ScPtSn [F-43m] was studied in DFT (PBEsol), where its volume equals 21.2 Å³/atom. As measured, ScPtSn (P-62c) has a volume of 19.13 Å³/atom (diffraction).
Within PET-OMat-S (machine-learned potential), TiV3C2P2 [P3m1] is found to have a volume of 11.5 Å³/atom.